Q: What does DFT (PBEsol) give for Sn$_3$CuAu$_2$ (space group #12) ((100)-plane biaxial strain: -2.4%)?
A: The density of states within about 0.4 eV of the Fermi level is 0.360 states/eV per atom, the energy relative to the unstrained cell is 11.74 meV/atom and the mean in-plane stress, positive in tension is -3.721 GPa.

Task: estimate the PET-OMAD-S (machine-learned potential) result for AlGa$_2$As$_3$ (space group #44).
Answer: volume 22.8 Å³ per atom

Q: What does DFT (PBE) give for Sc4AlN5 (space group C2/m) (remark: doubtful: it includes the strain energy of another functional's geometry)?
A: The formation energy is -1.96 eV per atom.

Q: What does r2SCAN meta-GGA give for Hf3Ti2Ga3 (space group P63/mcm)?
A: The volume is 18.0 Å³ per atom.

Task: estimate the mBJ result for CaNa$_2$NI (space group #123).
Answer: calculated smallest direct gap 1.354 eV

Task: estimate the DFT (PBEsol) result for Cd3In2GeO8 (space group Cm) (-1% biaxial strain in the (001) plane).
Answer: lattice constant a 17.91 Å, lattice constant b 3.338 Å, lattice constant c 6.323 Å, density 6.782 g/cm³, mean distance to the nearest neighbour 2.034 Å and shortest distance from O to its first shell of neighbours 1.792 Å

Q: What does PET-OMat-S (machine-learned potential) give for Sr$_4$P$_3$ (space group #220)?
A: The lowest optical phonon at the zone centre (negative if imaginary) is 62.83 cm⁻¹.

Task: estimate the PET-OMat-S (machine-learned potential) result for OsNiSr$_2$O$_6$ (space group #123).
Answer: elastic constant C44 64.55 GPa

Q: What does PET-OMAD-S (machine-learned potential) give for InBSb$_2$ (space group #115)?
A: The lowest optical phonon at the zone centre (negative if imaginary) is 74.12 cm⁻¹.

Q: What does DFT (PBE) give for SnNi$_2$Hf$_2$ (space group #127) (ε_[001] = -0.5%, uniaxial)?
A: The volume is 17.0 Å³ per atom.

Q: What does SevenNet-0+D3(BJ) (machine-learned potential) give for TaInSr$_2$O$_6$ (space group #123)?
A: The volume is 13.9 Å³ per atom.
In the lab, TaInSr2O6 (C2/m) shows a volume of 13.61 Å³/atom (diffraction).

Q: What does DFT (PBEsol) give for KMo2O4 (space group Fd-3m) (remark: not the ground state)?
A: The formation energy is -1.53 eV per atom.

Task: estimate the BLYP result for In2AlP2As (space group P3m1).
Answer: elastic Debye temperature 311.2 K

Task: estimate the HSE06@PBE result for GaBiO$_3$ (space group #194) (3 GPa).
Answer: calculated band gap 2.45 eV

Q: What does DFT (PBEsol) give for CuAlTi2O6 (space group R3) (-0.75% biaxial strain in the (0001) plane)?
A: The energy relative to the unstrained cell is 1.491 meV/atom and the mean in-plane stress, positive in tension is -3.320 GPa.

Task: estimate the MACE-MPA-0 (machine-learned potential) result for CdPtBa (space group #187) (remark: without LO-TO splitting).
Answer: highest zone-center phonon 134 cm⁻¹